[HSE06+D3(BJ)] ordered In0.375Ga0.625Se0.75S0.25 in Pm, neutral selenium-site vacancy (V_Se) (site 5 of 6), 32-atom cell: computed largest eigenvalue gap in the neighborhood of the Fermi level = 1.071 eV, computed HOMO-LUMO energy gap ΔEHL = 1.071 eV
[HSE06] Li2TlAlSe4 in I-4, neutral thallium-site vacancy (V_Tl), 40-atom cell: computed largest eigenvalue gap in the neighborhood of the Fermi level = 1.133 eV, computed HOMO-LUMO energy gap ΔEHL = 0.997 eV, net spin magnetisation per cell = 1 μB, largest local magnetic moment (spin contribution) = 0.278 μB
[HSE06] ordered Sc0.2Al0.8N in I-4m2, scandium-site strontium (Sr_Sc), 1 in 5: computed largest eigenvalue gap in the neighborhood of the Fermi level = 2.778 eV, computed HOMO-LUMO energy gap ΔEHL = 0.259 eV, net spin magnetisation per cell = 1 μB, largest local magnetic moment (spin contribution) = 0.156 μB; vs experiment: Sc0.2Al0.8N (wurtzite, P63mc): band gap 5.4 eV (film, optical absorption)
[TPSSh] PdAgO2 in C2/m, neutral oxygen-site vacancy (V_O) (3-fold site), 24-atom cell: computed largest eigenvalue gap in the neighborhood of the Fermi level = 0.644 eV, computed HOMO-LUMO energy gap ΔEHL = 0.644 eV
[evGW@r2SCAN] BaLa2O4 in Fd-3m, barium-site strontium (Sr_Ba), 1 in 4: computed largest eigenvalue gap in the neighborhood of the Fermi level = 5.331 eV, computed HOMO-LUMO energy gap ΔEHL = 5.331 eV
[CAM-B3LYP] Ag2AuGaF6 in C2/m: computed largest eigenvalue gap in the neighborhood of the Fermi level = 5.927 eV, computed HOMO-LUMO energy gap ΔEHL = 5.927 eV
[DD-r2SCANH] AgC4N3 (silver tricyanomethanide) in Ima2, silver-site gold (Au_Ag), 1 in 6: computed largest eigenvalue gap in the neighborhood of the Fermi level = 5.468 eV, computed HOMO-LUMO energy gap ΔEHL = 5.468 eV
[HSEsol] VP2O7 in P21 (remark: doubtful): computed largest eigenvalue gap in the neighborhood of the Fermi level = 2.667 eV
[HSE06] BeZn3S4 in I-42m, Hg substituting for Zn (site 1 of 2), 1 in 15: computed largest eigenvalue gap in the neighborhood of the Fermi level = 3.613 eV, computed HOMO-LUMO energy gap ΔEHL = 3.613 eV
[DD-RSH-CAM] Cd2MnSbO6 in C2/m, cadmium-site bismuth (Bi_Cd), 1 in 8 (remark: not the ground state; doubtful): computed largest eigenvalue gap in the neighborhood of the Fermi level = 1.349 eV
[HSE06] WMo4S8Se2 in Cm, Br substituting for S (site 4 of 8), 1 in 24: computed largest eigenvalue gap in the neighborhood of the Fermi level = 0.600 eV, computed HOMO-LUMO energy gap ΔEHL = 0.600 eV, net spin magnetisation per cell = 1 μB, largest local magnetic moment (spin contribution) = 0.495 μB
[HSE06] Ga6N3P2As in C222: computed largest eigenvalue gap in the neighborhood of the Fermi level = 1.543 eV, computed HOMO-LUMO energy gap ΔEHL = 1.543 eV